At the the Bethe-Salpeter equation (on r2SCAN's bands) level, Cu₂MgZrO₄ (C2/m, No. 12) shows an Eb^BSE (lowest singlet exciton) of 0.271 eV and an E(first bright exciton) − E(S1) of 0.000 meV.
At the r²SCAN level, LiBeBO₃ (P1, No. 1) shows a calculated band gap of 7.3 eV.
According to HSE06, Ag₂PdI₆ (P-31m, No. 162) has a calculated smallest direct gap of 0.57 eV.
At the HSE06 level, MgSnP₂ (P4₁2₁2, No. 92) shows a calculated band gap of 1.9 eV.
At the HSE06 level, AgSbS₂ (Fd-3m, No. 227) shows a magnetic moment per atom of 0.0 μB per atom.
At the HSE06 level, AlSiCN (P3m1, No. 156) shows a calculated smallest direct gap of 5.40 eV, a crystallographic density Dx of 3.25 g/cc and a decomposition energy (negative if stable) of 35 meV per atom.
According to r2SCAN+U, Fe₂Mo₃O₈ (P6₃mc, No. 186) has an average volume per atom of 11 Å3/atom. Experiment gives it a volume of 11.16 Å³/atom (diffraction).
At the PBE level, Fe₅Rh₇Sn₄ (I222, No. 23) shows a heat of formation of -0.2 eV atom⁻¹.
According to r2SCAN+U, FeMoO₄ (P2/c, No. 13) has a maximum magnetic moment on an individual atom of 3.47 μ_B, a saturation magnetisation μ_0M_s of 0.00 T and an energy by which FM order is favored over the best competing order of -1 meV per magnetic atom.
At the r²SCAN level, Ga2Sn5S11 (P-3m1) shows a magnetic moment per atom of 0.0 μB per atom.
At the r²SCAN level, LiB₃O₅ (C2, No. 5) shows a magnetic moment per atom of 0.0 μB per atom.
At the r²SCAN level, Sr₂PdO₂F₂ (I4/mmm, No. 139) shows an average volume per atom of 15 Å3/atom.
At the r²SCAN level, Cs₂KOsO₆ (Fmm2, No. 42) shows a magnetic moment per atom of 0.0 μB per atom.
According to r2SCAN+rVV10, NbSBr (F-43m, No. 216) (remark: the magnetic order is undecided) has a maximum magnetic moment on an individual atom of 0.38 μ_B and a saturation magnetisation μ_0M_s of 0.00 T.
At the r²SCAN level, Li₅CoO₄ (C2, No. 5) shows an average volume per atom of 9 Å3/atom.
According to HSE06, BaGe₂As₂ (P4₂mc, No. 105) has a calculated band gap of 0.7 eV.
At the r2SCAN+rVV10 level, AgFeSiO4 (I-4) shows a magnetic moment per atom of 0.0 μB per atom.
At the LDA level, claudetite (As2O3) (P21/c) shows a calculated band gap of 3.2 eV. In experiments on it, the band gap is 4.0 eV (monoclinic).
According to r²SCAN, EuTa₄C₃N₂ (R-3m, No. 166) has a heat of formation of -1.0 eV atom⁻¹.
According to r2SCAN+U, K₂Tl₂Ni₃Cl₁₀ (I4/mmm, No. 139) has a crystallographic density Dx of 4.15 g/cc and a decomposition energy (negative if stable) of 28 meV per atom.
At the r²SCAN level, RbCo₃H₆ (C2/m, No. 12) shows an average volume per atom of 11 Å3/atom.
According to r²SCAN, ReFeAl₂ (P4/nmm, No. 129) has a G of 116.3 GPa and a Young's modulus (Y) of 284 GPa.
According to r2SCAN+D4, ZrNbI5 (P1) has a maximum magnetic moment on an individual atom of 0.81 μ_B, a saturation magnetisation μ_0M_s of 0.00 T and an energy by which FM order is favored over the best competing order of -1 meV per magnetic atom.
At the r²SCAN level, KWF₇ (Cmcm, No. 63) shows a crystallographic density Dx of 2.95 g/cc and an E_coh of 4.63 eV atom⁻¹.